Computed values

compound, space group, system, theory, remark, result, measured
Sn₂Ag₃Au₃, Amm2, "(001) biaxial strain, ε = -2.4%", LDA, doubtful, density of states within about 0.2 eV of the Fermi energy 0.244 states/eV per atom; strain energy per atom 5.961 meV per atom, -
Pb₂LiZr, P4/nmm, keeping the ZrCuPb₂ lattice, vdW-DF-cx, -, density of states within about 0.2 eV of the Fermi energy 0.537 states/eV per atom, -
Sn₃CdO₄, P3m1, keeping the CdZn₃O₄ lattice, PBEsol, -, density of states within about 0.2 eV of the Fermi energy 0.294 states/eV per atom, -
NbAs2, I4/mmm, -, vdW-DF-cx, -, density of states within about 0.2 eV of the Fermi energy 0.465 states/eV per atom; ⟨vF⟩ 8.135 10⁵ m/s, -
tetragonal rutile VO₂, -, -, PW91, -, density of states within about 0.2 eV of the Fermi energy 0.484 states/eV per atom; spin polarisation of the electronic states near the Fermi level 91.82 %; highest spin magnetic moment among all atomic sites 0.915 Bohr magnetons, -
WNb₂Ta₂B₅, R-3m, -, LAK, -, density of states within about 0.2 eV of the Fermi energy 0.226 states/eV per atom, -
L12 Rh₃Hf, -, "(001) in-plane biaxial strain of -3.6%, no out-of-plane cell relaxation", r²SCAN, -, density of states within about 0.2 eV of the Fermi energy 0.753 states/eV per atom; ⟨vF⟩ 4.947 10⁵ m/s; strain energy per atom 72.74 meV per atom; direction-averaged in-plane stress σip (positive for tension) -23.75 GPa, -
AgNiRu, Fmm2, -, r²SCAN, -, density of states within about 0.2 eV of the Fermi energy 0.859 states/eV per atom; ⟨vF⟩ 4.144 10⁵ m/s; spin polarisation of the electronic states near the Fermi level -47.27 %; highest spin magnetic moment among all atomic sites 1.224 Bohr magnetons, -
Nb6PtAu, Pm-3, -0.8% biaxial strain in the (001) plane, PBEsol, -, density of states within about 0.2 eV of the Fermi energy 1.175 states/eV per atom, -
CrTiCSi, R3m, uniaxially strained by -1.5% along [0001], LDA, -, density of states within about 0.2 eV of the Fermi energy 0.909 states/eV per atom; ⟨vF⟩ 2.289 10⁵ m/s, -
MnCoPd, P3m1, -, PBEsol, -, density of states within about 0.2 eV of the Fermi energy 1.475 states/eV per atom; ⟨vF⟩ 2.200 10⁵ m/s; spin polarisation of the electronic states near the Fermi level -20.29 %; highest spin magnetic moment among all atomic sites 3.228 Bohr magnetons, -
hexagonal close-packed Sn, -, -, rev-vdW-DF2, -, density of states within about 0.2 eV of the Fermi energy 0.565 states/eV per atom, -
SnGeCO, P3m1, -, PBEsol, doubtful, density of states within about 0.2 eV of the Fermi energy 0.067 states/eV per atom, -
PdInAl, F-43m, -, PBEsol, -, density of states within about 0.2 eV of the Fermi energy 0.374 states/eV per atom; ⟨vF⟩ 11.47 10⁵ m/s, -
CdCuZnTe3, Imm2, -0.5% uniaxial strain along [010], PBEsol, -, density of states within about 0.2 eV of the Fermi energy 0.430 states/eV per atom; strain energy per atom 0.080 meV per atom; uniaxial tensile stress (negative in compression) -0.180 GPa, -
Co₂FeAl, P4/mmm, keeping the BeFeCo₂ lattice, PBEsol, -, density of states within about 0.2 eV of the Fermi energy 0.556 states/eV per atom; ⟨vF⟩ 3.390 10⁵ m/s; spin polarisation of the electronic states near the Fermi level -1.04 %; highest spin magnetic moment among all atomic sites 2.435 Bohr magnetons, "CoFe0.5Al0.5 (Pm-3m): ordered moment 2.68 μB (film, 10 nm, for Fe, 300 K, XMCD sum rules)"
TlInSe₂, I4/mcm, -, LDA (VWN), -, density of states within about 0.2 eV of the Fermi energy 0.291 states/eV per atom, -
TaBaS₃, P6₃/mmc, -, PBEsol, -, density of states within about 0.2 eV of the Fermi energy 0.288 states/eV per atom, -
AuCd₂, I4/mcm, -, LDA, -, density of states within about 0.2 eV of the Fermi energy 0.346 states/eV per atom, -
La2Au2MgSn, P3m1, -, r²SCAN, -, density of states within about 0.2 eV of the Fermi energy 0.712 states/eV per atom, -
CrMoB₈, C2/m, -, PBEsol, -, density of states within about 0.2 eV of the Fermi energy 0.101 states/eV per atom, -
Au2In3, C2/m, on the lattice of Cu2In3, r2SCAN+rVV10, -, density of states within about 0.2 eV of the Fermi energy 0.313 states/eV per atom, -
TaNiAl2, I-4m2, "+3% uniaxial strain along [110], other dimensions held", rSCAN, -, density of states within about 0.2 eV of the Fermi energy 0.731 states/eV per atom; ⟨vF⟩ 3.322 10⁵ m/s, -
Ni₂Pd₂GeSi, P-6m2, -, PBEsol, -, density of states within about 0.2 eV of the Fermi energy 0.561 states/eV per atom, -
Co₂Fe₂HfY, Imm2, -, LDA, -, density of states within about 0.2 eV of the Fermi energy 1.089 states/eV per atom; spin polarisation of the electronic states near the Fermi level -27.84 %; highest spin magnetic moment among all atomic sites 1.778 Bohr magnetons, -
Ag, Im-3m, -, PBE+D3(BJ)-ATM+SOC, doubtful, density of states within about 0.2 eV of the Fermi energy 0.287 states/eV per atom, -
Ni₄GeSi₃, Pm, keeping the Pt₄GeSi₃ lattice, PBE, -, density of states within about 0.2 eV of the Fermi energy 0.366 states/eV per atom, -
ZrTaNb2N4, P-6m2, +1.5% uniaxial strain along [0001], AM05, -, density of states within about 0.2 eV of the Fermi energy 0.222 states/eV per atom, -
FeMnSb, P-62m, -, LDA, -, density of states within about 0.2 eV of the Fermi energy 0.566 states/eV per atom; spin polarisation of the electronic states near the Fermi level -19.50 %; highest spin magnetic moment among all atomic sites 3.275 Bohr magnetons, -
Mn6RuPdN2, P4/mmm, +0.75% biaxial strain in the (001) plane, PBE, doubtful, density of states within about 0.2 eV of the Fermi energy 0.746 states/eV per atom; spin polarisation of the electronic states near the Fermi level 14.89 %; highest spin magnetic moment among all atomic sites 2.883 Bohr magnetons; strain energy per atom 1.297 meV per atom; direction-averaged in-plane stress σip (positive for tension) 2.258 GPa, -
face-centered cubic Co, -, -, r²SCAN, -, density of states within about 0.2 eV of the Fermi energy 0.643 states/eV per atom; ⟨vF⟩ 5.488 10⁵ m/s; spin polarisation of the electronic states near the Fermi level -59.77 %; arithmetic mean of the Voigt and Reuss shear moduli 106.8 GPa; E_Hill 273.5 GPa; stiffness matrix element C11 281.6 GPa, "Young's modulus 199.7 GPa (β (fcc), 298 K), C11 225 GPa (298 K); Co (P63/mmc): shear modulus 77.47 GPa (averaged experimental value referred to 0 K)"
CoFe₂MnGe₂, P3m1, -, LDA, -, density of states within about 0.2 eV of the Fermi energy 0.651 states/eV per atom; spin polarisation of the electronic states near the Fermi level 69.37 %; highest spin magnetic moment among all atomic sites 2.621 Bohr magnetons, -